paraelectric LiNbO3 [R-3c] (at 16 GPa) was studied in GGA-PBEsol, where its mean atomic volume equals 10 Å3/atom. Measurements on LiNbO3 (R-3c) at ambient pressure find a volume of 10.29 Å³/atom (diffraction).

Within GGA-PBEsol, cubic perovskite PbCsBr3 is found to have a mean atomic volume of 41 Å3/atom. In the lab, it shows a volume of 40.45 Å³/atom (diffraction).

rhombohedral SbNiO3 [#161] was studied in MACE-MPA-0 (machine-learned potential) (remark: not the ground state), where its mean atomic volume equals 12 Å3/atom.

Pb2HfTiO6 [P4/mmm] was studied in revPBE, where its mean atomic volume equals 14 Å3/atom.

monoclinic TiZr6GeO16 [#5] (ε_biax = -1.2% in the (001) plane) was studied in rigid-ion Morse (force field), where its mean atomic volume equals 11 Å3/atom.

Within GGA-PBE, monoclinic MoNbGe2Si2 [#6] (ε_biax = -1.5% in the (001) plane) is found to have a mean atomic volume of 15 Å3/atom.

Within optB88-vdW, rhombohedral ordered ZnS0.6Se0.4 [#160] is found to have a mean atomic volume of 21 Å3/atom.

Within SevenNet-l3i5 (machine-learned potential), monoclinic Al2InSc3N6 [#8] is found to have a mean atomic volume of 11 Å3/atom.

Within SevenNet-0 (machine-learned potential), bcc Ta (at p = 8 GPa) is found to have a mean atomic volume of 18 Å3/atom. Experiment gives Ta (Im-3m) at ambient pressure a volume of 18.06 Å³/atom (diffraction).

Within PBE+D3(BJ), Mg3ZnO4 [P4/mmm] is found to have a mean atomic volume of 9 Å3/atom.

monoclinic Zr2MoHfS8 [#12] was studied in GGA-PBE, where its mean atomic volume equals 22 Å3/atom.

Within PBE+D3(BJ), ilmenite-type SnMgO3 [#148] (at p = 3 GPa) is found to have a mean atomic volume of 11 Å3/atom.

V2CO [R-3m] (-4.5% biaxial strain in the (0001) plane) was studied in SevenNet-l3i5 (machine-learned potential), where its mean atomic volume equals 9 Å3/atom.

hexagonal TiS [#194] (ε_biax = +1.5% in the (0001) plane) was studied in r²SCAN, where its mean atomic volume equals 15 Å3/atom. In experiments on unstrained TiS (P63/mmc), the volume is 15.18 Å³/atom (diffraction).

Within PET-OMat-S (machine-learned potential), cubic ordered Mg0.75Zn0.25S [#221] is found to have a mean atomic volume of 18 Å3/atom.

Within PBEsol+D3, trigonal Te (ε_biax = +3% in the (0001) plane) is found to have a mean atomic volume of 33 Å3/atom. Measurements on unstrained Te (P3221) find a volume of 33.77 Å³/atom (diffraction).